With PET-OMat-S (machine-learned potential), we obtain for Sr₂GeTe₄ [#11] a volume of 36.2 Å^3/atom.
With GGA-PBEsol, we obtain for Co₈NiAg [#156] (+2% biaxial strain in the (11-20) plane) a perpendicular strain ε⊥ along the (11-20) normal of -1.386 %.
Calculations on CsK₃S₂ [#115] (on the lattice of CsRb3S2) with HSE yield a calculated direct band gap of 2.853 eV and an orientationally averaged effective hole mass (harmonic average) of 2.575 m_e.
With PBEsol+DMFT, we obtain for TiSb₃P [#6] (+3% uniaxial strain along [010]) a maximum PM-phase persistent d-shell moment of 0.337 μ_B, a largest instantaneous d-shell magnetic moment of 1.672 μ_B and a mass enhancement m*/m of 1.216.
Calculations on ZnMnGe [#129] with GGA-PBEsol (remark: not the ground state; without LO-TO splitting) yield a highest phonon wavenumber at q = 0 (without LO–TO splitting) of 285 cm⁻¹.
With DFT-LDA, we obtain for In3Al4P4Bi3 [R3m] a DOS near EF (about ±0.4 eV) of 0.299 states/eV per atom.
With r²SCAN, we obtain for IrRu₇ [#225] a DOS near EF (about ±0.2 eV) of 0.963 states/eV per atom.
Calculations on Sc₆GeTe₃Se₂ [#12] with r²SCAN yield a bulk elastic modulus of 74 GPa.
Calculations on brownmillerite Sr2In2O5 [Ima2] (-1.6% biaxial strain in the (100) plane) with r²SCAN yield a unit-cell edge length a of 16.16 Å, a unit cell dimension b of 5.982 Å, a cell length c of 5.753 Å, a density ρ of 5.790 g/cm^3, a mean NN distance of 2.158 Å and a minimum first-shell coordination distance d_min of In of 2.030 Å. When Sr2In2O5 (Ima2) is measured, a = 15.84, b = 6.049, c = 5.81 Å (diffraction, on the paper's own axes).
With GGA-PBEsol, we obtain for CoCu₅Ni₂ [#139] an aggregate shear-wave velocity VS of 2.690 km s⁻¹ and a Debye temperature from elastic constants of 405.0 K.
With GGA-PBEsol, we obtain for Sc₂PdAg [#225] (remark: without LO-TO splitting) a highest phonon wavenumber at q = 0 (without LO–TO splitting) of 228 cm⁻¹.
With SevenNet-l3i5 (machine-learned potential), we obtain for Mg₂InVO₆ [#146] a second-order elastic constant C44 of 52.58 GPa, a Poisson's ratio νH in the Hill approximation of 0.313, a polycrystalline P-wave velocity of 6.806 km s⁻¹, an aggregate shear-wave velocity VS of 3.551 km s⁻¹ and a Debye temperature from elastic constants of 530.5 K.
Calculations on CoNi₄Ru₂Ge₄ [#156] with HSE (remark: doubtful: it includes the strain energy of another functional's geometry) yield a heat of formation of -0.11 eV per atom.
With AM05, we obtain for Cd₅Pb₂Se₇ [#160] a calculated direct band gap of 0.896 eV.
Calculations on K2NaUF6 [Fm-3m] with GGA-PBEsol yield a density ρ of 4.105 g/cm^3, a mean NN distance of 2.435 Å, a unit-cell edge length a of 9.018 Å and a mean distance d_avg of the 2 nearest atoms from the F site of 2.255 Å.
With HSE06+D3, we obtain for Hf₂Zr₂S₇Se [#156] (+1% uniaxial strain along [0001]) a unit-cell edge length a of 3.651 Å, a cell length c of 24.48 Å, a density ρ of 4.952 g/cm^3, a mean NN distance of 2.555 Å, a minimum first-shell coordination distance d_min of Zr of 2.541 Å and a largest Zr–ligand distance in the first coordination shell of 2.672 Å.
With SevenNet-0 (machine-learned potential), we obtain for Hf₄Pt₃Au [#6] a wavenumber of the lowest-lying optical phonon at the Brillouin zone centre (negative if imaginary) of 29.99 cm⁻¹.
Calculations on BiHf5N4 [C2/m] (on the lattice of ScHf5N4) with GGA-PBEsol yield a DOS near EF (about ±0.2 eV) of 0.425 states/eV per atom.
Calculations on BaRhO₆I [#149] (at 10 GPa) with DFT-LDA yield an orientationally averaged effective hole mass (harmonic average) of 3.734 m_e.
With GGA-PBEsol, we obtain for MnCo₂B₄ [#71] a density ρ of 6.863 g/cm^3, a mean NN distance of 1.888 Å, a unit-cell edge length a of 2.899 Å, a unit cell dimension b of 2.951 Å, a cell length c of 12.22 Å and a mean distance d_avg of the 7 nearest atoms from the Co site of 2.076 Å.
Calculations on Ir₄Rh₅Ni [#123] (-1.5% uniaxial strain along [001], other dimensions held) with mBEEF yield a DOS near EF (about ±0.2 eV) of 1.111 states/eV per atom.
Calculations on Ti₂Ag₂ZnF₁₄ [#12] with SevenNet-l3i5 (machine-learned potential) yield a wavenumber of the lowest-lying optical phonon at the Brillouin zone centre (negative if imaginary) of 45.12 cm⁻¹.
With r²SCAN, we obtain for Hf₂TiFe₄Ge₄ [#71] (remark: doubtful) a volume of 15.1 Å^3/atom.
With HSE, we obtain for Eu₂Au₄AgSn₃ [#115] a heat of formation of -0.53 eV per atom.